Tl4SnS3 (P4/ncc): theory against experiment

Density
- measured: 7.84 g/cm³ (tetragonal)
- measured: 7.85 g/cm³ (directly measured density)
- calculated, r2SCAN+rVV10: 7.89 g/cm³
- calculated, r2SCAN: 7.5 g/cm³

Volume
- measured: 27.26 Å³/atom (diffraction)
- calculated, r2SCAN: 28.56 Å³/atom
- calculated, r2SCAN+rVV10: 27.15 Å³/atom